First-principles data

When La2O2S (P-3m1) is measured, the volume is 19.70 Å³/atom (diffraction). Within PET-OMAD-S (machine-learned potential), La2O2S (I4/mmm) is found to have a volume of 19 Å³/atom.
Measurements on unstrained ZrMo2O8 (Pmn21) find a volume of 17.87 Å³/atom (diffraction). ZrMo2O8 (Pmn21) (+1.6% biaxial strain in the (001) plane) was studied in GGA-PBEsol, where its volume equals 18 Å³/atom.
NaC2O2 (C2/m) was studied in GGA-PBEsol, where its volume equals 13 Å³/atom.
Within HSE, BaVO2H (P4/mmm) is found to have a volume of 12 Å³/atom.